Computed values

The (10$\bar{1}$4) surface plane of CsYTe$_2$ in No. 166 was studied in r2SCAN+rVV10, where its semilocal IP equals 4.43 eV and its depth of the conduction band minimum below the vacuum level in semilocal DFT equals 2.87 eV.
Sc12Co6Sn in Im-3 was studied in DFT (r2SCAN), where its bulk elastic modulus equals 78 GPa.
Within HSE06, as a correction to r2SCAN+rVV10, the (0001) surface plane of Sc$_2$ON$_2$H$_2$ in No. 164 is found to have a HSE06 E$_{vac}$ − E$_{VBM}$ at the most stable surface of 5.51 eV and a HSE06 electron affinity of 1.39 eV.
sodium metagermanate in No. 9 was studied in DFT (r2SCAN), where its average volume per atom equals 13 A^3/atom. In experiments on Na2GeO3 (Cmc21), the volume is 13.78 Å³/atom (diffraction).
RePTe in Pmn21 was studied in r2SCANh, where its magnetization M equals 0.0 μB/atom.
Within DFT (r2SCAN), HfTaSi in No. 189 is found to have an average volume per atom of 18 A^3/atom.
Within DFT (r2SCAN), YZrNi$_2$ in No. 38 is found to have a ρ$_{calc}$ of 6.82 g/cm^3, an energy relative to competing phases of 53 meV atom⁻¹, a cohesive energy per atom of 5.14 eV/atom and a total density of states (TDOS) at E$_F$ of 0.74 per eV per atom.
Within r2SCAN+rVV10, the (100) surface plane of Li$_2$LaAlTe$_4$ in No. 121 is found to have a surface energy per unit area of 0.4 J m⁻².
Within DFT (r2SCAN), C15b YMgNi$_4$ (remark: the magnetic order is undecided) is found to have a magnetization M of 0.1 μB/atom.
CsGa4O(OH)3F8 in P1 was studied in DFT (r2SCAN), where its magnetization M equals 0.0 μB/atom.
Within DFT (r2SCAN), PdInSb in No. 216 is found to have a bulk elastic modulus of 91 GPa.
CuAl$_3$O$_6$ in No. 2 was studied in DFT (r2SCAN), where its ρ$_{calc}$ equals 4.57 g/cm^3, its energy relative to competing phases equals 43 meV atom⁻¹ and its cohesive energy per atom equals 5.77 eV/atom.
ScMoO$_3$ in No. 161 was studied in r2SCAN+U, where its average volume per atom equals 12 A^3/atom.
Li$_7$BiSe$_2$ in No. 194 was studied in DFT (r2SCAN), where its ρ$_{calc}$ equals 3.55 g/cm^3, its energy relative to competing phases equals 43 meV atom⁻¹ and its cohesive energy per atom equals 2.91 eV/atom.
Within hybrid DFT (HSE06), Y$_3$Bi$_5$O$_{12}$ in No. 217 is found to have a computed bandgap of 3.9 eV.
The (101) surface of DyPaO4 in I41/a was studied in DFT (r2SCAN), where its surface energy per unit area equals 1.2 J m⁻².
K$_2$ZnO$_2$ in No. 139 was studied in revTPSS, where its ρ$_{calc}$ equals 2.84 g/cm^3. Experiment gives K2ZnO2 (Ibam) a density of 3.45 g/cm³ (single crystal, X-ray density).
LiCuCdSiSe$_2$S$_2$ in No. 5 was studied in hybrid DFT (HSE06), where its computed direct gap E$_g$^dir equals 2.45 eV and its computed band gap with SOC equals 2.42 eV.
Zn$_7$PtTa$_{16}$O$_{48}$ in No. 12 was studied in r2SCANh, where its E$_f$ equals -2.7 eV/atom.
Sr$_3$N$_2$H$_4$ in No. 166 was studied in r2SCAN+rVV10, where its ρ$_{calc}$ equals 3.75 g/cm^3, its energy relative to competing phases equals 42 meV atom⁻¹ and its cohesive energy per atom equals 3.51 eV/atom.
Within DFT (r2SCAN), WO3 in P21/c is found to have a computed bandgap of 2.2 eV. In the lab, WO3 (phase not stated) shows a band gap of 2.8 eV (orthorhombic).
CsCdAl$_2$As$_3$ in No. 40 was studied in r2SCAN+rVV10, where its bulk elastic modulus equals 54 GPa.
Within DFT (r2SCAN), Ra$_2$GeO$_4$ in No. 55 is found to have an E$_f$ of -2.6 eV/atom.
Within hybrid DFT (HSE06), Li3ZnGa2AlS7 in P1 is found to have a computed direct gap E$_g$^dir of 3.91 eV.